- B2NP (Cmm2), at 3 GPa: GFN1-xTB (tight binding) volume per atom 11.6 A^3/atom
- BiPb2TaO6 (P4/mmm), at 12 GPa: MACE-MPA-0 (machine-learned potential) volume per atom 14.4 A^3/atom
- CeAuSb2 (P4/nmm): PBEsol volume per atom 23.8 A^3/atom
- BaCaF4 (P4/mmm), +2% biaxial strain in the (001) plane: MACE-MPA-0 (machine-learned potential) volume per atom 17.8 A^3/atom
- Bi5SbSe2Te7 (P3m1): r2SCAN+D3(BJ) volume per atom 33.2 A^3/atom
- Ni2PdIn3 (Cmmm): r2SCAN volume per atom 18.2 A^3/atom
- ScInAlN3 (Imm2), -0.5% uniaxial strain along [100]: PBE volume per atom 11.1 A^3/atom
- InGa3Se4 (P3m1), +1.5% uniaxial strain along [11-20]: PET-OMat-S+D3(BJ) (machine-learned potential) volume per atom 25.8 A^3/atom
- RbLaMgO3 (Imm2), at 2 GPa: MACE-MPA-0 (machine-learned potential) volume per atom 16.1 A^3/atom
- Zn3STe2 (Cm): PET-OMat-S (machine-learned potential) volume per atom 26.2 A^3/atom
- BN (P-6m2), -0.8% biaxial strain in the (0001) plane: GFN1-xTB (tight binding) volume per atom 9.1 A^3/atom; vs measured: unstrained BN (F-43m): volume = 5.91 Å³/atom (diffraction)
- Cs2AgTaS4 (Fddd), +3% uniaxial strain along [001]: MACE-MPA-0 (machine-learned potential) volume per atom 35.0 A^3/atom; vs measured: unstrained Cs2AgTaS4 (Fddd): volume = 32.40 Å³/atom (diffraction)
- A15 V3Ge, -1.5% biaxial strain in the (001) plane: PET-OMAD-S (machine-learned potential) volume per atom 12.8 A^3/atom; vs measured: unstrained V3Ge (Pm-3n): volume = 13.55 Å³/atom (diffraction)
- NaLiClBr (R3m), at 0.5 GPa: MACE-MPA-0 (machine-learned potential) volume per atom 21.7 A^3/atom
- Hf4CN3 (Cmmm), +3% biaxial strain in the (100) plane: r2SCAN volume per atom 12.2 A^3/atom
- Ge5SiP6 (Cm), +2.4% uniaxial strain along [100]: PET-OMAD-S+D3(BJ) (machine-learned potential) volume per atom 18.6 A^3/atom